Computed values

La2NiGaSi2 [Imm2], (100) surface plane, film thickness 6.2 Å; HSE03; density of states within about 0.2 eV of the Fermi energy 0.679 states/eV per atom
Mg3Al2GeO8 [Cm], neutral aluminum-on-magnesium antisite (site 3 of 3), pure-element reservoirs, 28-atom supercell; DFT-HSE06 (remark: doubtful: it includes the strain energy of another functional's geometry); formation energy 1.09 eV
AgTaO3 [P4/mbm], (100) surface, 8.3 Å film; DFT-PBEsol; surface energy 1.11 J m⁻²
YMnSiN [P4/nmm], (100) surface, 3.6 Å film; vdW-DF2 (remark: doubtful: it includes the strain energy of another functional's geometry); surface energy 1.40 J m⁻²
Hf2Pt2S3Se5 [Cm]; r2SCAN+D3(BJ) (remark: doubtful); mh* (harmonic average over directions) 0.635 m_0
FePt3Cu2 [Cmmm]; WC; magnetization M 0.65 μ_B/atom
Ga3Al3P4As2 [P-4m2], neutral aluminum vacancy (next to 4 P), pure-element reservoirs, 24-atom supercell; mBEEF (remark: doubtful: it includes the strain energy of another functional's geometry); formation energy 5.60 eV
Ba6NO3F2 [C2/m], (010) surface plane, film thickness 11.7 Å; vdW-DF-C09 (remark: doubtful: it includes the strain energy of another functional's geometry); surface energy 0.82 J m⁻²
Mg2CoZn3 [R-3m], neutral magnesium-on-zinc antisite, pure-element reservoirs, 24-atom supercell; BEEF-vdW; formation energy 0.55 eV
Pt3Cu4 [R3]; MACE-MPA-0 (machine-learned potential); compression modulus 172 GPa
Zr3AlSe [Cmcm]; BLYP (remark: doubtful: it includes the strain energy of another functional's geometry); heat of formation -0.62 eV per atom
Mg3Sc2SiO8 [Cm], substitutional copper on the magnesium site (site 1 of 3), site fraction 1/6; DFT-HSE06; calculated widest band gap in the vicinity of the Fermi level 3.579 eV; calculated energy separation between the highest filled and lowest empty states 3.579 eV; total magnetic moment per cell 1 Bohr magnetons; maximum spin magnetic moment on a single atom 0.767 Bohr magnetons
Sc6Ge2PS3 [P-1]; r2SCAN+rVV10; density of states within about 0.4 eV of the Fermi energy 0.230 states/eV per atom
Cs2OsCl5Br [I4mm], (100) surface plane, film thickness 14.6 Å; DFT-HSE06; electron affinity χ 4.91 eV
Ca2B2SiO7 [P-42_1m]; DFT-r2SCAN; calculated Eg 6.60 eV
SnSi5Ge6 [P2], substitutional antimony on the germanium site (next to 3 Si and 1 Sn), site fraction 1/12; DFT-PBEsol (remark: doubtful); substitution energy 0.80 eV
La2Ni3 [Cmce], (110) surface plane, film thickness 4.4 Å; DFT-PBEsol; density of states within about 0.2 eV of the Fermi energy 0.987 states/eV per atom
hexagonal β-CuCNS, substitutional antimony on the copper site, site fraction 1/8; DFT-PBEsol; calculated widest band gap in the vicinity of the Fermi level 0.621 eV; calculated energy separation between the highest filled and lowest empty states 0.621 eV [lab value: undoped CuCNS (P63mc): band gap 3.6 eV]
SrHfB2C2 [P-3m1]; DFT-PBEsol; min. optical phonon freq. at Γ (imag. as negative) 133.6 cm-1
SrHfZr2N4 [R3m], neutral strontium vacancy, 32-atom supercell; OFR2; density of states within about 0.4 eV of the Fermi energy 0.223 states/eV per atom
Ag2La4HgSn [Pmmm]; r2SCAN+rVV10+SOC; density of states within about 0.4 eV of the Fermi energy 0.888 states/eV per atom
Hf3ZrO8 [Amm2]; B1WC; calculated widest band gap in the vicinity of the Fermi level 5.886 eV; calculated energy separation between the highest filled and lowest empty states 5.886 eV
Y2PdAs2 [P63mc], (10-10) surface, 3.7 Å film; DFT-HSE06 (remark: doubtful: it includes the strain energy of another functional's geometry); surface energy 1.32 J m⁻²
ScZr4Cu [P4/mmm], (110) surface, 8.9 Å film; rMS-RPBEl; density of states within about 0.2 eV of the Fermi energy 1.368 states/eV per atom
KPbBi [P6_3mc], (10-10) surface plane, film thickness 8.1 Å; DFT-PBEsol; vacuum work function 3.60 eV
Al5Si [P-62m]; r2SCAN+rVV10; density of states within about 0.2 eV of the Fermi energy 0.417 states/eV per atom
RbHgBiBr6 [P312]; MACE-MPA-0+D3(BJ) (machine-learned potential); heat of formation -1.16 eV per atom
In6SnP4As2Sb [C2], middle pair; vdW-DF-cx (remark: doubtful: it includes the strain energy of another functional's geometry); pair association energy (negative favors association) -0.007 eV
SrCa8Pd6 [R-3], neutral palladium vacancy, 30-atom supercell; BEEF-vdW; density of states within about 0.4 eV of the Fermi energy 0.496 states/eV per atom
La2PdZn4Ga3 [P-4m2], neutral lanthanum vacancy, 30-atom supercell; rev-vdW-DF2; density of states within about 0.4 eV of the Fermi energy 0.433 states/eV per atom
WIr3 [Pm-3m], (111) surface plane, film thickness 4.5 Å; SOGGA; surface energy 2.86 J m⁻²
CdHg2Te3 [I-4m2], (100) surface plane, film thickness 4.6 Å; HISS; electron affinity χ 3.49 eV